DFT results

crystal	symmetry	system	theory	remark	result	experiment
CaGaGeH	P3m1	-	GGA-PBE	without LO-TO splitting	highest optical phonon frequency at Γ 1157 cm^-1	-
In3Mn2CoO9	Cmc21	-	PBE+U	-	highest spin moment of any atom 3.830 Bohr magnetons	-
zinc-blende BN	-	at 1.5 GPa	HSE06@PBE	-	calculated band gap Eg 5.87 eV	BN (cubic, F-43m) at ambient pressure: band gap 6.4 eV
Sc5GaN6	C2/m	on the lattice of Sc5InN6	GGA-PBEsol	-	bulk modulus B 175 GPa	-
TiMoSe2S2	P-6m2	-3% biaxial strain in the (0001) plane, other dimensions held	GFN1-xTB (tight binding)	doubtful: it relaxed to a cell whose proportions differ from the given one's by over 8%	calculated minimum direct band gap 0.532 eV	-
Ca4ZnO5	I4/m	-	MACE-MPA-0 (machine-learned potential)	without LO-TO splitting	highest optical phonon frequency at Γ 420 cm^-1	-
MoCu	P4/mmm	-	GGA-PBE	without LO-TO splitting	highest optical phonon frequency at Γ 243 cm^-1	-
Y2TaNbO8	C2	+2% biaxial strain in the (001) plane	GGA-PBEsol	-	unit-cell edge length a 7.099 Å; lattice parameter b 11.12 Å; lattice parameter c 5.058 Å; density 6.496 g/cm^3; average nearest-neighbor distance ⟨dNN⟩ 1.958 Å; shortest Y–neighbor distance in the first coordination shell 2.300 Å	-
HfTi3Si2Ge2	Pm	-2% uniaxial strain along [100]	LDA	-	DOS near EF (about ±0.2 eV) 0.284 states/eV per atom	-
BaCaZrTiO6	F-43m	on the lattice of SrCaZrTiO6	HSE	-	calculated band gap Eg 3.98 eV	-
Sb4GaVSe10	Cm	-	GGA-PBE	-	average distance from the Se site to its first coordination shell 2.605 Å	-
BaPbTi2O6	Pm	-	HSE	-	calculated band gap Eg 3.12 eV	-
LiSbSe2	P3m1	-	GGA-PBEsol	-	density 4.239 g/cm^3; average nearest-neighbor distance ⟨dNN⟩ 2.640 Å; unit-cell edge length a 4.741 Å; lattice parameter c 5.768 Å; average distance from the Li site to its 4 nearest neighbors 2.739 Å	-
In4Se3S	P3m1	-1% biaxial strain in the (0001) plane	PBE+D3(BJ)	-	calculated minimum direct band gap 0.615 eV	-
Cd2HfTiO6	R3	+2% biaxial strain in the (0001) plane	GGA-PBEsol	-	elastic strain energy 9.664 meV/atom; average in-plane normal stress (+ tensile, − compressive) 6.575 GPa	-
Pb2SSe	-	nanosheet, +4% uniaxial strain along a shortest lattice vector, other dimensions held	HSEsol	doubtful	electron affinity (EA) 3.29 eV	-
Mo3VS8	Imm2	-	PBE+D3(BJ)	-	DOS near EF (about ±0.4 eV) 0.243 states/eV per atom	-
CrMnSe2	P4/mmm	-	GGA-PBE	-	net magnetic moment μ 2.15 μ_B/atom	-
alpha-Si3N4	-	-1.5% biaxial strain in the (0001) plane	GLLB-SC	-	calculated band gap Eg 7.88 eV	unstrained Si3N4 (P31c): optical gap 5.6 eV (powder, diffuse reflectance edge)
TiSnSe4	-	nanosheet, +1% biaxial strain in its plane	rSCAN	-	work function Φ 5.98 eV	-
Co3NiGeSi3	R3	-	GGA-PBE	-	DOS near EF (about ±0.2 eV) 0.393 states/eV per atom	-
InAl2	I4/mmm	at 12 GPa	r²SCAN+rVV10	-	DOS near EF (about ±0.2 eV) 0.372 states/eV per atom	-
TiGeSi	Fdd2	-	GGA-PBE	-	first-shell Ti bond distance (max.) 2.850 Å	-
In2AlN3	P3m1	-2% biaxial strain in the (0001) plane	GGA-PBE	-	unit-cell edge length a 3.348 Å; lattice parameter c 17.01 Å; density 6.007 g/cm^3; average nearest-neighbor distance ⟨dNN⟩ 2.019 Å; shortest Al–neighbor distance in the first coordination shell 1.878 Å; first-shell Al bond distance (max.) 2.011 Å	-
ZnHgS2	P-4m2	-	GGA-PBEsol	-	CBM effective mass 0.07 m0	-
CdSnO2	P4/mmm	-	PET-OMat-S (machine-learned potential)	-	second-order elastic constant C44 36.88 GPa; Voigt-Reuss-Hill Poisson ratio ν_VRH 0.353; polycrystalline longitudinal elastic wave velocity vl 4.684 km s⁻¹; aggregate shear-wave velocity VS 2.235 km s⁻¹; Debye temperature from elastic constants 302.5 K	-
PdNiGeSi	Pm	-	GGA-PBE	-	DOS near EF (about ±0.2 eV) 0.294 states/eV per atom	-
Li2NbSe2	P-4m2	on the lattice of Li2CrSe2	WC	-	lowest zone-centre optic mode frequency (negative when imaginary) 69.89 cm^-1	-
Zr2SSe2Te	-	nanosheet, +1% biaxial strain in its plane	r²SCAN	doubtful	electron affinity (EA) 5.13 eV	-
Ta6AgAl	Pm-3	+0.75% biaxial strain in the (001) plane	EAM (force field)	-	cell volume per atom 18.9 Å³/atom	-
rutile GeO2	P42/mnm	-1% biaxial strain in the (001) plane	rigid-ion Morse (force field)	-	elastic strain energy 3.047 meV/atom; average in-plane normal stress (+ tensile, − compressive) -5.303 GPa	-
NbSSe	-	nanosheet, -1.5% biaxial strain in its plane	LDA	doubtful	work function Φ 5.81 eV	-